Computed values

formula & space group & functional & remark & result & measured \\
\hline
AgAuCu$_{2}$Sn$_{2}$ & I4mm & PET-OMat-S (machine-learned potential) & - & shear modulus (Hill average) 25.75 GPa; Young's modulus (Hill average) 69.76 GPa; elastic constant C11 101.4 GPa; elastic constant C12 57.48 GPa; elastic constant C13 71.49 GPa; elastic constant C33 128.8 GPa & - \\
GeHfO$_{4}$ & P$\bar{4}$2$_{1}$m & MACE-MPA-0 (machine-learned potential) & - & shear modulus (Hill average) 99.79 GPa; Young's modulus (Hill average) 254.2 GPa; elastic constant C11 239.8 GPa; elastic constant C12 153.1 GPa; elastic constant C13 129.7 GPa; elastic constant C33 408.2 GPa & - \\
AsIn$_{4}$P$_{3}$ & Cc & PET-OMAD-S (machine-learned potential) & - & shear modulus (Hill average) 28.69 GPa; Young's modulus (Hill average) 74.47 GPa; highest zone-centre vibration of the computed cell 322.3 cm⁻¹; energy relative to the Cm order with 42% unlike pairs -0.499 meV/atom & - \\
BiILuNa & P4/mmm & MACE-MPA-0 (machine-learned potential) & - & shear modulus (Hill average) 18.78 GPa; Young's modulus (Hill average) 47.80 GPa; elastic constant C11 66.76 GPa; elastic constant C12 39.35 GPa; elastic constant C13 12.09 GPa; elastic constant C33 60.79 GPa & - \\
As$_{2}$O$_{6}$Pb & P$\bar{3}$1m & DFT (PBEsol) & - & shear modulus (Hill average) 58.49 GPa; Young's modulus (Hill average) 151.7 GPa; elastic constant C11 271.9 GPa; elastic constant C12 113.3 GPa; elastic constant C13 67.25 GPa & - \\
Ag2ZnSnS4 & I-42m & SevenNet-0 (machine-learned potential) & - & shear modulus (Hill average) 13.46 GPa; Young's modulus (Hill average) 37.10 GPa; energy relative to the Pmn21 structure 6.73 meV/atom; Poisson's ratio (Hill average) 0.378; longitudinal speed of sound in a polycrystal 3.848 km/s; transverse speed of sound in a polycrystal 1.705 km/s & - \\
Cu$_{2}$GaO$_{4}$Sc & P$\bar{3}$m1 & DFT (PBEsol) & - & shear modulus (Hill average) 50.21 GPa; Young's modulus (Hill average) 135.8 GPa; elastic constant C11 215.6 GPa; elastic constant C12 80.59 GPa; elastic constant C13 109.0 GPa & - \\
In2PAs & P-4m2 & PET-OMAD-S+D3(BJ) (machine-learned potential) & - & shear modulus (Hill average) 27.81 GPa; Young's modulus (Hill average) 72.90 GPa; elastic constant C11 109.3 GPa; elastic constant C12 31.75 GPa; elastic constant C13 52.10 GPa; elastic constant C33 86.90 GPa & - \\
NbSi$_{4}$W & C2/m & PET-MAD-S 1.6 (machine-learned potential) & - & shear modulus (Hill average) 158.9 GPa; Young's modulus (Hill average) 365.9 GPa & - \\
ILi & Fm$\bar{3}$m & DFT (r2SCAN) & - & shear modulus (Hill average) 14.04 GPa; Young's modulus (Hill average) 34.50 GPa; elastic constant C11 37.44 GPa; elastic constant C12 13.06 GPa; elastic constant C44 15.43 GPa & shear modulus 10.89 GPa (NaCl structure, polycrystal, 298 K, Voigt-Reuss-Hill average of single-crystal constants, from single-crystal elastic constants), Young's modulus 27.45 GPa (NaCl structure, polycrystal, 298 K, Voigt-Reuss-Hill average of single-crystal constants, from single-crystal elastic constants), C11 28.5 GPa (300 K), C12 14 GPa (rock salt, single crystal), C44 13.5 GPa (single crystal, 298 K) \\
C$_{2}$N$_{3}$Ti$_{5}$ & R$\bar{3}$m & MACE-MPA-0 (machine-learned potential) & - & shear modulus (Hill average) 189.8 GPa; Young's modulus (Hill average) 461.5 GPa; elastic constant C11 507.2 GPa; elastic constant C12 130.4 GPa; elastic constant C13 163.7 GPa; elastic constant C33 505.0 GPa & TiC0.40N0.60 (alloy, Fm-3m): shear modulus 199 GPa (296 K, surface Brillouin scattering); TiC0.40N0.60 (rocksalt (B1), Fm-3m): Young's modulus 473 GPa (ceramic, 296 K, surface Brillouin scattering) \\
Ni2MnIn & Pm-3m & SevenNet-0 (machine-learned potential) & - & shear modulus (Hill average) 20.87 GPa; Young's modulus (Hill average) 59.12 GPa; highest zone-centre vibration of the computed cell 216.9 cm⁻¹; energy relative to the Fm-3m order 40.90 meV/atom; Poisson's ratio (Hill average) 0.416; longitudinal speed of sound in a polycrystal 4.136 km/s & - \\
F$_{2}$HY & P4/mmm & DFT (PBE) & - & shear modulus (Hill average) 24.98 GPa; Young's modulus (Hill average) 65.29 GPa; elastic constant C11 199.8 GPa; elastic constant C12 12.20 GPa; elastic constant C13 6.56 GPa & - \\
VNiI2F & C2/m & MACE-MPA-0 (machine-learned potential) & doubtful: it relaxed to a cell whose proportions differ from the given one's by over 8% & shear modulus (Hill average) 14.64 GPa; Young's modulus (Hill average) 38.94 GPa; highest zone-centre vibration of the computed cell 409.5 cm⁻¹ & - \\
GeO$_{4}$Si & Cmmm & DFT (LDA) & - & shear modulus (Hill average) 173.3 GPa; Young's modulus (Hill average) 433.3 GPa; Poisson's ratio (Hill average) 0.250; longitudinal speed of sound in a polycrystal 9.871 km/s; transverse speed of sound in a polycrystal 5.697 km/s; elastic Debye temperature 921.3 K & - \\
BiGa$_{2}$LaO$_{6}$ & R3 & SevenNet-0+D3(BJ) (machine-learned potential) & - & shear modulus (Hill average) 65.02 GPa; Young's modulus (Hill average) 168.9 GPa; elastic constant C11 259.1 GPa; elastic constant C12 128.7 GPa; elastic constant C13 77.57 GPa; elastic constant C33 197.9 GPa & - \\
In4 S1 Se1 Te2 & P3m1 & SevenNet-l3i5+D3(BJ) (machine-learned potential) & - & shear modulus (Hill average) 9.91 GPa; Young's modulus (Hill average) 26.57 GPa; elastic constant C11 50.16 GPa; elastic constant C12 25.63 GPa; elastic constant C13 17.67 GPa; elastic constant C33 34.65 GPa & - \\
In5PAs4 & I-4m2 & PET-MAD-S 1.6 (machine-learned potential) & - & shear modulus (Hill average) 24.82 GPa; Young's modulus (Hill average) 65.04 GPa; elastic constant C11 96.37 GPa; elastic constant C12 28.00 GPa; elastic constant C13 46.84 GPa; elastic constant C33 78.07 GPa & - \\
TaNbP2 & Imm2 & PET-MAD-S 1.6 (machine-learned potential) & - & shear modulus (Hill average) 97.85 GPa; Young's modulus (Hill average) 246.4 GPa; Poisson's ratio (Hill average) 0.259; longitudinal speed of sound in a polycrystal 5.848 km/s; transverse speed of sound in a polycrystal 3.335 km/s; elastic Debye temperature 439.3 K & - \\
NiPd$_{2}$PtSi$_{4}$ & Pm & PET-OMat-S (machine-learned potential) & - & shear modulus (Hill average) 58.23 GPa; Young's modulus (Hill average) 155.0 GPa & - \\
CuRu$_{3}$ & Pmm2 & PET-OMat-S (machine-learned potential) & - & shear modulus (Hill average) 112.4 GPa; Young's modulus (Hill average) 293.8 GPa; Poisson's ratio (Hill average) 0.307; longitudinal speed of sound in a polycrystal 5.965 km/s; transverse speed of sound in a polycrystal 3.147 km/s; elastic Debye temperature 440.8 K & - \\
zinc-blende SZn & - & DFT (PBE) & - & shear modulus (Hill average) 32.92 GPa; Young's modulus (Hill average) 85.10 GPa; elastic constant C11 95.30 GPa; elastic constant C12 54.96 GPa; elastic constant C44 45.71 GPa & shear modulus 31.2 GPa (β), Young's modulus 75 GPa (zincblende), C11 104.6 GPa (single crystal, 300 K), C12 66.64 GPa (cubic, single crystal, 77 K, constant E), C44 44.83 GPa (cubic, single crystal, 300 K, ultrasonic) \\
antifluorite Mg2Sn & Fm-3m & AM05 & - & shear modulus (Hill average) 26.68 GPa; Young's modulus (Hill average) 66.30 GPa; elastic constant C11 73.16 GPa; elastic constant C12 27.86 GPa; elastic constant C44 29.76 GPa; Poisson's ratio (Hill average) 0.243 & shear modulus 34.2 GPa (Voigt average from measured stiffnesses), C11 82.4 GPa (sound velocities), C12 20.8 GPa (sound velocities), C44 36.6 GPa (sound velocities) \\
InScAl2N4 & Pm & PET-MAD-S 1.6 (machine-learned potential) & - & shear modulus (Hill average) 77.35 GPa; Young's modulus (Hill average) 201.8 GPa; Poisson's ratio (Hill average) 0.304; longitudinal speed of sound in a polycrystal 7.842 km/s; transverse speed of sound in a polycrystal 4.160 km/s; elastic Debye temperature 596.0 K & - \\
GeHfNb$_{3}$Si$_{3}$ & Pm & MACE-MPA-0 (machine-learned potential) & - & shear modulus (Hill average) 86.56 GPa; Young's modulus (Hill average) 224.2 GPa; Poisson's ratio (Hill average) 0.295; longitudinal speed of sound in a polycrystal 6.128 km/s; transverse speed of sound in a polycrystal 3.303 km/s; elastic Debye temperature 435.0 K & - \\
Cu2Se & Pn-3m & DFT (r2SCAN) & - & shear modulus (Hill average) 0.55 GPa; Young's modulus (Hill average) 1.65 GPa; elastic constant C11 59.43 GPa; elastic constant C12 58.01 GPa; elastic constant C44 0.47 GPa & - \\
AlAs$_{3}$In$_{2}$ & P$\bar{3}$m1 & PET-OMat-S (machine-learned potential) & - & shear modulus (Hill average) 21.15 GPa; Young's modulus (Hill average) 56.99 GPa; elastic constant C11 89.97 GPa; elastic constant C12 44.28 GPa; elastic constant C13 50.73 GPa; elastic constant C33 89.68 GPa & - \\
AsInNSc & P3m1 & PET-OMAD-S (machine-learned potential) & - & shear modulus (Hill average) 16.14 GPa; Young's modulus (Hill average) 45.49 GPa; elastic constant C11 120.7 GPa; elastic constant C12 68.58 GPa; elastic constant C13 60.15 GPa; elastic constant C33 130.2 GPa & - \\
cubic SrSnO3 & Pm-3m & DFT (PBE) & - & shear modulus (Hill average) 89.42 GPa; Young's modulus (Hill average) 222.3 GPa; elastic constant C11 279.5 GPa; elastic constant C12 76.74 GPa; elastic constant C44 82.24 GPa & - \\
Cd3SSeTe & P3m1 & DFT (PBE) & doubtful & shear modulus (Hill average) 12.91 GPa; Young's modulus (Hill average) 35.17 GPa; elastic constant C11 62.96 GPa; elastic constant C12 35.85 GPa; elastic constant C13 29.16 GPa; elastic constant C33 70.11 GPa & - \\
Ba$_{2}$NbO$_{6}$Pb & P4/mmm & MACE-MPA-0 (machine-learned potential) & - & shear modulus (Hill average) 55.64 GPa; Young's modulus (Hill average) 142.8 GPa; elastic constant C11 220.8 GPa; elastic constant C12 63.88 GPa; elastic constant C13 58.65 GPa; elastic constant C33 186.8 GPa & - \\
C$_{5}$GeSi$_{4}$ & Imm2 & PET-MAD-S 1.6 (machine-learned potential) & - & shear modulus (Hill average) 170.8 GPa; Young's modulus (Hill average) 399.1 GPa; Poisson's ratio (Hill average) 0.169; Vickers hardness (empirical estimate) 25.78 GPa; longitudinal speed of sound in a polycrystal 10.59 km/s; transverse speed of sound in a polycrystal 6.688 km/s & - \\